Compound, Space group, Case, Method, Result, observed
C₄H₄GaI₃N₂, #2, (010)-plane biaxial strain: -3.6%, rVV10, mean atomic volume 18.0 A^3/atom, "unstrained C4H4GaI3N2 (P-1): volume 19.56 Å³/atom (123 K, diffraction)"
ScFeSb, #186, -, HSE, net magnetization 0.68 μ_B/atom, -
Zr₂Co₄MgZn, #38, -, GGA-PBEsol, E_form -0.20 eV atom⁻¹, -
Ru₅Rh, #12, (001)-plane biaxial strain: -2.4%, GGA-PBEsol, density of states within about 0.4 eV of the Fermi energy 0.825 states/eV per atom; E(ε) − E(0) 33.62 meV/atom; average of the two in-plane principal stresses (tension taken as positive) -17.60 GPa, -